SevenNet-l3i5 (machine-learned potential) predicts that Y3HfO (space group Pm-3m) has a B0 of 89 GPa.

PET-OMat-S (machine-learned potential) gives NbCu2 (space group Immm) (remark: doubtful: it relaxed to a cell whose proportions differ from the given one's by over 8%) a cell volume per atom of 14.0 Å³ per atom.

mTASK predicts that tetragonal Ga2CS (space group I-42d, No. 122) (-2.4% biaxial strain in the (100) plane) has a computed electronic band gap of 2.57 eV.

PET-OMat-S (machine-learned potential) predicts that Ti4NiCu (space group P4/mmm) (remark: without LO-TO splitting) has a maximum zone-center phonon frequency (no LO-TO splitting) of 304 cm^-1.

PBEsol+SOC predicts that orthorhombic titanium monoboride (TiB) (space group Pnma, No. 62) has an average DOS within approximately ±0.2 eV of the Fermi level of 0.509 states/eV per atom.

LDA predicts that tetragonal TiZnBi (space group I4/mmm, No. 139) has an average DOS within approximately ±0.2 eV of the Fermi level of 0.645 states/eV per atom.

PET-MAD-S 1.6+D3(BJ) (machine-learned potential) gives Cs2K2OAt2 (space group I4/mmm) a C44 of 3.13 GPa and a Poisson's ratio from the Hill-averaged bulk and shear moduli of 0.273.

r2SCAN gives rhombohedral Ta2V3Cr (space group R-3m, No. 166) (on the lattice of Zr2V3Cr) an average DOS within approximately ±0.2 eV of the Fermi level of 0.718 states/eV per atom.

r²SCAN+rVV10 gives triclinic C2F6O3 (space group P-1, No. 2) (at 3 GPa) a cell volume per atom of 10.1 Å³ per atom. In the lab, C2F6O3 (P-1) at ambient pressure shows a volume of 12.73 Å³/atom (diffraction).

r2SCAN gives tetragonal SrCuBiF (space group P4/nmm, No. 129) a computed electronic band gap of 0.00 eV.

r2SCAN gives Al3N2P (space group P3m1) a lowest q = 0 optical phonon frequency ν_opt (minus sign if imaginary) of 75.36 cm^-1.

optPBE-vdW predicts that orthorhombic silicon disulfide (space group Ibam, No. 72) (+3% uniaxial strain along [100]) (remark: without LO-TO splitting) has a maximum zone-center phonon frequency (no LO-TO splitting) of 594 cm^-1. Experiment gives unstrained SiS2 (bulk chain structure of edge-sharing tetrahedra, Ibam) a highest zone-centre phonon of 630 cm⁻¹ (Raman).